Simulation summary

[SevenNet-0 (machine-learned potential)] HfPtAl [P6_3/mmc]: atomic volume = 17 A^3/atom
[PBEsol] InGa5N3As3 [P3m1]: atomic volume = 17 A^3/atom
[LDA] MgSiO3 [R32]: atomic volume = 8 A^3/atom; vs measured: MgSiO3 (Pbca): volume = 10.43 Å³/atom (diffraction)
[SevenNet-0+D3(BJ) (machine-learned potential)] ordered AgAlSe1.5Te0.5 [C2]: atomic volume = 26 A^3/atom
[PBEsol] anatase TiO2, +1.5% strain applied along the [100] axis: atomic volume = 11 A^3/atom; vs measured: unstrained TiO2 (I41/amd): volume = 11.17 Å³/atom (diffraction)
[PBEsol] ordered CdS0.25Se0.5Te0.25 [R3m]: atomic volume = 29 A^3/atom
[PBEsol] Co5NiPt3 [P31m]: atomic volume = 12 A^3/atom
[LDA] YPtGe3 [I4mm]: atomic volume = 19 A^3/atom
[HSE06] V2Rh [Fd-3m]: atomic volume = 13 A^3/atom
[r²SCAN] La4Pd2Zn2BC [I4/mmm], +2.4% strain applied along the [100] axis: atomic volume = 23 A^3/atom
[HSE06] NiAgAl [Cmcm] (remark: doubtful: it relaxed to a cell whose proportions differ from the given one's by over 8%): atomic volume = 14 A^3/atom
[HSE06] zinc-blende ZnS, under biaxial strain of +0.8% in the (110) plane: atomic volume = 20 A^3/atom; vs measured: unstrained ZnS (F-43m): volume = 20.51 Å³/atom (diffraction)
[PET-OMat-S (machine-learned potential)] Mo2Ta2C3 [C2/m]: atomic volume = 12 A^3/atom
[r²SCAN] wurtzite-stannite Cu2CdSiS4, -1.5% strain applied along the [010] axis: atomic volume = 19 A^3/atom; vs measured: unstrained Cu2CdSiS4 (Pmn21): volume = 19.24 Å³/atom (diffraction)
[PBEsol] ordered In0.25Ga0.75N [R3m]: atomic volume = 12 A^3/atom
[PBEsol] Ni2B [I4/mcm], +2.4% uniaxial strain along [001]: atomic volume = 9 A^3/atom; vs measured: unstrained Ni2B (I4/mcm): volume = 8.82 Å³/atom (diffraction)
[PET-MAD-S 1.6 (machine-learned potential)] Mg2Cd2HgTe5 [R3m], at 3 GPa: atomic volume = 32 A^3/atom
[r2SCAN+D4] hexagonal HgO, +1.6% strain applied along the [0001] axis: atomic volume = 16 A^3/atom; vs measured: unstrained HgO (Imm2): volume = 16.13 Å³/atom (diffraction)
[rSCAN] AgCuZnSiS4 [I-4]: atomic volume = 19 A^3/atom
[PET-OMAD-S (machine-learned potential)] VTa4MoC6 [P-3m1]: atomic volume = 10 A^3/atom
[optPBE-vdW] CsNaOsO4 [I-4]: atomic volume = 24 A^3/atom
[LAK] K2NiF4-type Ca2SiO4: atomic volume = 11 A^3/atom; vs measured: Ca2SiO4 (P21/c): volume = 12.24 Å³/atom (diffraction)
[optPBE-vdW] Al2PAs [P-4m2], -2.4% uniaxial strain along [001]: atomic volume = 22 A^3/atom
[PBEsol] AuCrS2 [R-3m]: atomic volume = 18 A^3/atom; vs measured: AuCrS2 (R3m): volume = 18.78 Å³/atom (diffraction)
[PET-OMat-S (machine-learned potential)] CaLa2Ir [R3m]: atomic volume = 37 A^3/atom
[MACE-MPA-0 (machine-learned potential)] LiLuC2O6 [R-3]: atomic volume = 11 A^3/atom
[HSE06] ordered Cd0.75Hg0.25Se0.5S0.25Te0.25 [Cm]: atomic volume = 30 A^3/atom
[r²SCAN] Ti2SiC [P4/mmm], -0.5% strain applied along the [100] axis: atomic volume = 13 A^3/atom
[LDA] Co3GeAl2 [P4/mmm] (remark: doubtful): atomic volume = 11 A^3/atom
[HSE06] ZnGa2SeS3 [Cm]: atomic volume = 22 A^3/atom
[PET-OMat-S (machine-learned potential)] Cu2HgZrSe2Te2 [Fmm2], -1% biaxial strain in the (100) plane: atomic volume = 28 A^3/atom
[PBEsol] ordered K0.5Na0.5ZnP [P-3m1]: atomic volume = 21 A^3/atom